Calculated properties

Q: What does LDA give for a sheet of Pb4SSe2Te (Cm) (1 layer) (remark: doubtful)?
A: The electron affinity is 3.55 eV.

Q: What does SevenNet-0 (machine-learned potential) give for beta-HgS (F-43m)?
A: The formation energy is -0.13 eV/atom.
As measured, it has a formation enthalpy of -53.6 kJ/mol (black, cubic).

Task: estimate the WC result for a (110) slab of zinc-blende BP (14.4 Å thick).
Answer: ionization energy 5.33 eV

Task: estimate the PBEsol result for neutral H_i in CoTe2 (Pnnm) (supercell size: 24 atoms).
Answer: largest shift of a host atom 0.186 Å

Q: What does PBE+D3(BJ) give for V2WMoS8 (Pmm2)?
A: The volume is 16.8 Å³/atom.

Q: What does AM05 give for hcp Co (P6_3/mmc)?
A: The density of states within about 0.2 eV of the Fermi level is 0.910 states/eV per atom, the spin polarisation near the Fermi level is -65.22 % and the largest spin moment on one atom is 1.632 μB.
Measurements on Co (P63/mmc) find an ordered moment of 1.71 μB (powder, for Co).

Q: What does PBEsol give for CaAl2 (I4_1/amd)?
A: The density of states within about 0.4 eV of the Fermi level is 0.514 states/eV per atom.

Task: estimate the HSE06@PBE result for a (010) slab of orthorhombic MgSiN2 (6.5 Å thick).
Answer: electron affinity 2.43 eV

Q: What does PBEsol give for RuIr3Si8 (Cmmm)?
A: The computed band gap is 0.00 eV.

Q: What does PBEsol give for a (001) slab of MnFe2Ni3 (P2/m) (6.1 Å thick)?
A: The net magnetic moment is 1.75 μB/atom.

Task: estimate the PBE result for Zn_Li in B1 LiCl (1 out of 27) (remark: doubtful: it includes the strain energy of another functional's geometry).
Answer: substitution energy 3.79 eV

Q: What does PBE give for the (001) surface of rock-salt NbC (Fm-3m) (6.7 Å film)?
A: The surface energy is 1.45 J/m2.
In the lab, NbC (Fm-3m) shows a mean surface energy of 2.35 J/m².

Q: What does r²SCAN give for Zr2Nb3C2N3 (Cm) (remark: doubtful: it includes the strain energy of another functional's geometry)?
A: The formation energy is -1.20 eV/atom.

Q: What does PBE give for the (111) surface of YB6 (Pm-3m) (9.5 Å film)?
A: The surface energy is 1.32 J/m2.

Q: What does HSE06 give for a (001)-oriented slab of Al2Si2O7 (around 9 Å in thickness, indices relative to the ordered structure's axes)?
A: The computed band gap is 6.53 eV.

Task: estimate the PBEsol result for the (11-20) surface of HfZr (P-6m2) (7.9 Å film) (remark: doubtful).
Answer: density of states within about 0.2 eV of the Fermi level 0.922 states/eV per atom

Task: estimate the HSE06@PBE result for a (001) slab of GeSiO4 (P2_1) (14.1 Å thick).
Answer: computed band gap 4.89 eV

Q: What does PBE+D3 give for the (010) surface of Ag2O3 (Fdd2) (6.5 Å film)?
A: The electron affinity is 6.81 eV.

Q: What does PBEsol give for a neutral Si vacancy (site 4 of 4) in GeSi2 (C2/m) (36-atom cell, Si-rich) (remark: doubtful: it includes the strain energy of another functional's geometry)?
A: The formation energy is 3.26 eV.

Q: What does PBE give for neutral V_K (site 2 of 2) in K4Li2AsP (Amm2) ((001) biaxial strain ε = -3% (indexed on the ordered crystal's axes), 32 atoms per cell) (remark: doubtful)?
A: The net spin moment of the cell is 0.337 μB and the largest spin moment on one atom is 0.076 μB.

Q: What does revPBE give for In2Ga2As3N (Pm) (remark: doubtful: it includes the strain energy of another functional's geometry)?
A: The formation energy is -0.12 eV/atom.

Q: What does PBE give for a (010) slab of HfZrO4 (Pc) (15.9 Å thick)?
A: The electron affinity is 3.46 eV.

Q: What does revPBE give for Mg6P3BrCl2 (R32)?
A: The mean electron effective mass is 0.30 m_e.

Q: What does HSE06 give for Se_Te (site 2 of 4) in WMo3Te8 (P-6m2) (1 out of 24)?
A: The computed widest gap near the Fermi level is 1.091 eV and the computed gap between filled and empty levels is 1.091 eV.

Task: estimate the MACE-MPA-0+D3(BJ) (machine-learned potential) result for K2Au2GeSe4 (Fddd).
Answer: volume 27.7 Å³/atom

Q: What does PBEsol give for a (11-20) slab of W2GeSi (P-6m2) (7.8 Å thick)?
A: The work function is 4.63 eV.

Q: What does PBE give for Ba2SrHf3O9 (Cmmm)?
A: The lattice constant a is 5.925 Å, the lattice constant b is 17.76 Å and the lattice constant c is 4.187 Å.

Q: What does PBE give for CuBS2 (I-42d)?
A: The computed widest gap near the Fermi level is 1.726 eV and the computed gap between filled and empty levels is 1.726 eV.
In the lab, CuBS2 (I-42d) shows an optical gap of 3.61 eV (at an unstated temperature, by diffuse reflectance, on a powder).

Task: estimate the LDA result for a (100) slab of InGaSb2 (Pmn2_1) (6.6 Å thick).
Answer: computed smallest direct gap 0.890 eV
Experimentally, bulk Ga0.5In0.5Sb (alloy, F-43m) has a band gap of 0.34 eV.

Task: estimate the PBEsol result for SiSn (Ama2).
Answer: volume 26.9 Å³/atom

Q: What does PBEsol give for the (11-20) surface of Si3Ge2Sn (P3m1) (4.0 Å film, hydrogen-capped)?
A: The computed smallest direct gap is 1.929 eV.

Task: estimate the PBEsol result for the (001) surface of Ni3Al4 (C2/m) (18.6 Å film).
Answer: density of states within about 0.2 eV of the Fermi level 0.395 states/eV per atom